First-principles data

Compound  Space group  Theory  Remark  Result  experiment
NbSeBr  P-4m2  r²SCAN+rVV10  -  density 5.86 g/cm³; energy relative to competing phases 20 meV/atom; crystal binding energy relative to isolated atoms 4.74 eV atom⁻¹  -
UAsS  P4/nmm  r2SCAN meta-GGA  -  ΔH_f -1.48 eV atom⁻¹  -
ZrSi2-type HfGe2  -  r2SCAN meta-GGA  -  ΔH_f -0.48 eV atom⁻¹  -
LiHgO  R-3m  r2SCAN meta-GGA  -  ΔH_f -1.16 eV atom⁻¹  -
LiMgNi5Sb2  P3m1  r2SCAN meta-GGA  -  ΔH_f -0.14 eV atom⁻¹  -
CrPtSb  F-43m  r2SCAN meta-GGA  -  modulus of rigidity 34 GPa; Young's modulus (Y) 93 GPa  -
CsLiFe2O4  Pma2  r2SCAN meta-GGA  -  ΔH_f -1.80 eV atom⁻¹  -
Ra2SrUO6  R-3  r2SCAN meta-GGA  -  V/N 18.0 Å^3/atom  -
Ni2BeAl  P4/mmm  r2SCAN meta-GGA  the magnetic order is undecided  maximum on-site magnetic moment 0.12 μB; μ_0M 0.06 T; absolute value of the spin polarization at E_F 2 %; energetic preference for ferromagnetism over the lowest-lying alternative ordering 1 meV per magnetic atom  -
InSiI5  C2/c  r²SCAN+rVV10  -  total magnetic moment per atom 0.00 μB per atom  -
SmRh2Si2  I4/mmm  GGA-PBE  4f moments left out  total magnetic moment per atom 0.00 μB per atom  -
CrTiF6  I4/mmm  derived from the filling of voids (a learned potential's choice of filling)  -  theoretical specific capacity for potassium insertion 106 mAh/g  -
RbMn2NTe  I4mm  r2SCAN meta-GGA  -  V/N 22.5 Å^3/atom  -
Lu3NiCo2O9  P212121  r²SCAN+U  the magnetic order is undecided  total magnetic moment per atom 0.00 μB per atom  -
MoCoSi  Cmcm  GGA-PBE  -  total magnetic moment per atom 0.00 μB per atom  -
NiMnRh2O6  R3  r²SCAN+U  -  V/N 10.1 Å^3/atom  -
Mo2S3  P21/m  r2SCAN meta-GGA  the magnetic order is undecided  total magnetic moment per atom 0.03 μB per atom  -
CuW3TeI5  P-1  r²SCAN+rVV10  -  ΔH_f -0.15 eV atom⁻¹  -
CeRu3B2  P6/mmm  r2SCAN meta-GGA  -  modulus of rigidity 111 GPa; Young's modulus (Y) 289 GPa  -
CaRe3B4  P63/m  r2SCAN meta-GGA  -  density 12.00 g/cm³; energy relative to competing phases 167 meV/atom; crystal binding energy relative to isolated atoms 6.37 eV atom⁻¹; DOS(E_F) 0.33 per eV per atom  -
Ni2BeH  I4mm  r2SCAN meta-GGA  -  V/N 7.6 Å^3/atom  -
alpha-BeSO4  -  r2SCAN meta-GGA  -  density 2.50 g/cm³; energy relative to competing phases -185 meV/atom; crystal binding energy relative to isolated atoms 5.00 eV atom⁻¹  density = 2.5 g/cm³ (tetragonal, 298 K)
KMnBO3  P213  r²SCAN+U  -  total magnetic moment per atom 0.00 μB per atom  -
BaCdO2  P4/mmm  r2SCAN meta-GGA  -  V/N 17.6 Å^3/atom  BaCdO2 (Pnma): volume = 16.86 Å³/atom (diffraction)